{"formula": "intermetallic Fe₆GaTl", "sg": "No. 123", "xc": "LDA (VWN)", "net spin moment [μB/atom]": 1.76}
{"formula": "LiAg2BiCl6", "sg": "R3", "xc": "PET-MAD-S 1.6 (machine-learned potential)", "mean atomic volume [A^3/atom]": 24.5}
{"formula": "wolframite-type indium orthovanadate", "sg": "No. 13", "xc": "CHGNet 0.3.0 (machine-learned potential)", "mean atomic volume [A^3/atom]": 11.6, "measured": "InVO4 (Cmcm): volume = 13.53 Å³/atom (diffraction)"}
{"formula": "C₁₈H₁₆O₂", "sg": "No. 14", "xc": "r²SCAN+D3(BJ)", "mass per unit volume [g/cm3]": 1.394, "average nearest-neighbor distance ⟨d_NN⟩ [angstrom]": 1.168, "a [angstrom]": 11.84, "unit-cell parameter b [angstrom]": 7.610, "length of lattice vector c [angstrom]": 7.296, "lattice angle β of the conventional cell [°]": 106.6}
{"formula": "Hf₄CO", "sg": "No. 74", "xc": "r2SCAN", "formation energy [eV per atom]": -1.24}
{"formula": "ZrHf2TaSi4", "sg": "Pmmm", "xc": "r2SCAN", "density of electronic states g(E) within roughly 0.2 eV on either side of the Fermi level [states/eV per atom]": 0.455}
{"formula": "TaVO₅ (tantalum vanadium oxide)", "sg": "No. 26", "xc": "TPSS", "remark": "doubtful: it includes the strain energy of another functional's geometry", "formation energy [eV per atom]": -2.43}
{"formula": "intermetallic Ni₂CuPb", "sg": "No. 59", "xc": "PET-OMat-S (machine-learned potential)", "B_0 [GPa]": 96}
{"formula": "CoCuO₄ (cobalt copper oxide)", "sg": "No. 65", "case": "in the IrCuO₄ lattice", "xc": "PBEsol+SOC", "density of electronic states g(E) within roughly 0.2 eV on either side of the Fermi level [states/eV per atom]": 0.782, "highest spin moment of any atom [Bohr magnetons]": 0.990, "maximum absolute local orbital moment [Bohr magnetons]": 0.038}
{"formula": "C54H58Si2", "sg": "P-1", "xc": "LDA", "average electron effective mass [mₑ]": 1.59}
{"formula": "intermetallic WTaMoRu₅", "sg": "No. 8", "xc": "PBEsol", "density of electronic states g(E) within roughly 0.2 eV on either side of the Fermi level [states/eV per atom]": 0.897}
{"formula": "TiRu5Al4", "sg": "P4/mmm", "case": "at 5 GPa", "xc": "MS-PBEl", "mean atomic volume [A^3/atom]": 13.3}
{"formula": "TiSnVS6", "sg": "P-31c", "xc": "rev-vdW-DF2", "calculated bandgap energy [eV]": 0.00}
{"formula": "Li2TiF6", "sg": "P42/mnm", "case": "+1.6% biaxial strain in the (100) plane", "xc": "HSE12", "calculated bandgap energy [eV]": 7.34}
{"formula": "C₆H₂F₄O₂", "sg": "No. 14", "case": "external pressure of 1 GPa", "xc": "r²SCANh", "calculated direct band gap [eV]": 4.106}
{"formula": "VTaCoSi2", "sg": "I-4m2", "case": "on the lattice of ZrTaCoSi2", "xc": "r2SCAN", "density of electronic states g(E) within roughly 0.2 eV on either side of the Fermi level [states/eV per atom]": 0.672, "spin polarization P close to the Fermi level [%]": 11.49, "highest spin moment of any atom [Bohr magnetons]": 2.403}
{"formula": "ReMo₃S₆Te₂", "sg": "No. 44", "case": "(010)-plane biaxial strain: -1.5%", "xc": "rev-vdW-DF2", "density of electronic states g(E) within roughly 0.4 eV on either side of the Fermi level [states/eV per atom]": 0.259, "strain energy [meV/atom]": 5.737, "mean in-plane stress σ_∥ (positive = tensile) [GPa]": -3.141}
{"formula": "beta-krypton(II) fluoride", "xc": "DD-RSH-CAM", "calculated bandgap energy [eV]": 8.47}
{"formula": "hexagonal tungstia", "sg": "No. 191", "case": "(112̄0)-plane biaxial strain: +1%", "xc": "MS-PBEl", "calculated bandgap energy [eV]": 0.74, "measured": "WO3 (hexagonal, P6/mmm): optical gap = 3.17 eV (nanostructure, hydrothermal nanosheet film grown with 20% ethanol, UV-Vis Tauc plot)"}
{"formula": "intermetallic MnPd₄CuGa₂", "sg": "No. 123", "xc": "r2SCAN", "net spin moment [μB/atom]": 0.00}
{"formula": "GaScBi2", "sg": "Ama2", "xc": "HSE06", "calculated bandgap energy [eV]": 0.00}
{"formula": "L12 Pt₃Fe", "sg": "No. 221", "xc": "SCAN", "remark": "not the ground state", "density of electronic states g(E) within roughly 0.2 eV on either side of the Fermi level [states/eV per atom]": 0.811, "mean Fermi velocity ⟨v_F⟩ [10⁵ m/s]": 4.171, "spin polarization P close to the Fermi level [%]": -18.85, "highest spin moment of any atom [Bohr magnetons]": 3.548, "measured": "ordered moment = 3.3 μB (Cu3Au type, for Fe, atomically ordered, neutron diffraction)"}
{"formula": "Nb₈Sn₃AuC₄ (niobium tin gold carbide)", "sg": "No. 44", "case": "external pressure of 6 GPa", "xc": "r2SCAN", "density of electronic states g(E) within roughly 0.4 eV on either side of the Fermi level [states/eV per atom]": 0.473}
{"formula": "intermetallic Fe₂CoNi₈", "sg": "No. 12", "xc": "BEEF-vdW", "density of electronic states g(E) within roughly 0.4 eV on either side of the Fermi level [states/eV per atom]": 1.011, "spin polarization P close to the Fermi level [%]": -58.13, "highest spin moment of any atom [Bohr magnetons]": 2.711}
{"formula": "Hg₂Zn₂SSe₃", "sg": "No. 156", "case": "(0001)-plane biaxial strain: +0.8%", "xc": "PBEsol", "strain energy [meV/atom]": 0.727, "mean in-plane stress σ_∥ (positive = tensile) [GPa]": 0.771}
{"formula": "GaAl₂PAs₂", "sg": "No. 44", "case": "sheared by +2.25% between the [100] and [001] axes", "xc": "PBEsol", "low-frequency dielectric constant": 12.2}
{"formula": "W₂B (tungsten hemiboride)", "sg": "No. 140", "case": "external pressure of 3 GPa", "xc": "PBEsol", "calculated bandgap energy [eV]": 0.00, "measured": "W2B (I4/mcm) at ambient pressure: band gap = 0 eV (a metal, no gap)"}
{"formula": "UWN₄ (uranium tungsten nitride)", "sg": "No. 123", "case": "(001)-plane biaxial strain: +1.5%", "xc": "HSE12", "calculated bandgap energy [eV]": 0.00}
{"formula": "NaCsI₂O₆", "sg": "No. 6", "xc": "PBEsol", "harmonic mean of the directional hole effective masses [mₑ]": 0.770, "median photon energy hν for optical transitions [eV]": 6.605}
{"formula": "intermetallic Ni₈AuInSn₂", "sg": "No. 156", "case": "external pressure of 16 GPa", "xc": "r²SCAN+SOC", "density of electronic states g(E) within roughly 0.4 eV on either side of the Fermi level [states/eV per atom]": 0.696}
{"formula": "CmO₂", "sg": "No. 225", "case": "(111)-plane biaxial strain: -0.5%", "xc": "r2SCAN", "remark": "doubtful", "density of electronic states g(E) within roughly 0.2 eV on either side of the Fermi level [states/eV per atom]": 0.591, "mean Fermi velocity ⟨v_F⟩ [10⁵ m/s]": 2.010, "spin polarization P close to the Fermi level [%]": 100}
{"formula": "Y3C2", "sg": "R-3m", "case": "-0.8% biaxial strain in the (11-20) plane", "xc": "r2SCAN", "calculated bandgap energy [eV]": 0.00}